DFT results

Task: estimate the DFT (PBE) result for wurtzite silicon carbide.
Answer: volume per atom 10.5 Å³/atom
Experiment gives it a volume of 10.34 Å³/atom (diffraction).

Task: estimate the DFT (r2SCAN) result for iridium oxide in #136.
Answer: volume per atom 10.6 Å³/atom
Experimentally, it has a volume of 10.68 Å³/atom (diffraction).

Task: estimate the GFN1-xTB (tight binding) result for 2H graphite (carbon) (+2.4% (0001) biaxial strain).
Answer: volume per atom 8.9 Å³/atom
Measurements on unstrained C (P63/mmc) find a volume of 8.82 Å³/atom (diffraction).

Q: What does DFT (PBE) give for L12 Pt3Sn in Pm-3m (at 2 GPa)?
A: The volume per atom is 16.7 Å³/atom.
In the lab, Pt3Sn (Pm-3m) at ambient pressure shows a volume of 16.00 Å³/atom (diffraction).

Task: estimate the DFT (PBEsol) result for AgIn$_3$ in #187.
Answer: volume per atom 22.7 Å³/atom

Q: What does PET-MAD-S 1.6 (machine-learned potential) give for AuAg$_2$In in #164?
A: The volume per atom is 18.8 Å³/atom.

Task: estimate the rSCAN result for TaMo$_2$B$_6$ in #166.
Answer: volume per atom 8.9 Å³/atom

Task: estimate the DFT (PBEsol) result for wurtzite CuI in P63mc.
Answer: volume per atom 26.2 Å³/atom
Experimentally, CuI (P63mc) has a volume of 28.51 Å³/atom (diffraction).